Computed values

* hexagonal CdTe: r2SCAN (remark: without LO-TO splitting) highest phonon wavenumber at q = 0 (without LO–TO splitting) 143 1/cm [measured: CdTe (F-43m): highest zone-centre phonon 141 cm⁻¹ (Raman scattering)]
* AgLiIn2Se4 (I-4): WC calculated direct band gap 0.748 eV
* In2VAsO8 (Amm2): optB88-vdW effective mass of electrons 0.41 m0
* Al4S4TeSe (Cm), (100)-plane biaxial strain: -1.5%: r2SCAN+D3(BJ) maximum first-shell S–neighbour separation r_max 2.382 Å, perpendicular strain ε_⊥ along the (100) normal 1.402 %
* Au2Zn3 (R-3m), using the Pd2Zn3 cell parameters: PBEsol calculated bandgap 0.0 eV
* B1 ZnO, under uniaxial strain of +1.5% in the [001] direction: DD-RSH-CAM calculated direct band gap 4.511 eV [measured: unstrained ZnO (wurtzite, P63mc): band gap 3.4 eV (300 K)]
* CoPt3Si8 (Pm-3m): PET-OMat-S (machine-learned potential) aggregate shear-wave velocity V_S 1.857 km/s, Debye temperature Θ_D from the average sound velocity 252.2 K
* SnSTe (P63mc): SCAN+rVV10 ΔH_f -0.2 eV/atom
* Sc3VRu4 (P4/mmm): PBEsol DOS near E_F (about ±0.2 eV) 0.510 states/eV per atom, shear modulus (VRH average) 79.00 GPa, Young's modulus (Voigt–Reuss–Hill average) 206.7 GPa, elastic modulus C11 338.5 GPa, elastic modulus C12 104.2 GPa, elastic modulus C13 108.2 GPa
* K2CN2 (C2/m): PBEsol static relative permittivity 7
* ScNbB2 (Amm2): N12 volume per atom 12 Å³/atom
* Hf2SnS3Se3 (P3m1), (0001)-plane biaxial strain: -3%: rVV10 energy difference ΔE with respect to the unstrained lattice 19.89 meV per atom, mean in-plane stress (negative in compression) -4.421 GPa
* D022-Mn3Ga (I4/mmm), under uniaxial strain of -1% in the [001] direction: r2SCAN volume per atom 13 Å³/atom
* CdCuOS (P4/nmm): optB88-vdW DOS near E_F (about ±0.2 eV) 0.351 states/eV per atom
* Rh2In2Sn (P-3m1): LDA DOS near E_F (about ±0.2 eV) 0.457 states/eV per atom
* GaAlIn2Sb4 (Cm): r2SCAN volume per atom 32 Å³/atom